## ZnSiN2 [P-6m2]
DFT-LDA results
cell volume per atom: 11.1 Å³ per atom

## BaMgAgGa [R3m]
CHGNet 0.3.0 (machine-learned potential) results
cell volume per atom: 28.5 Å³ per atom

## H4MnAs3NS6 [R3]
DFT (PBEsol) results
cell volume per atom: 16.9 Å³ per atom
experiment: volume = 17.63 Å³/atom (93 K, diffraction)

## Cs3RhF6 [C2/m], -2% uniaxial strain along [010]
SevenNet-0 (machine-learned potential) results
cell volume per atom: 22.1 Å³ per atom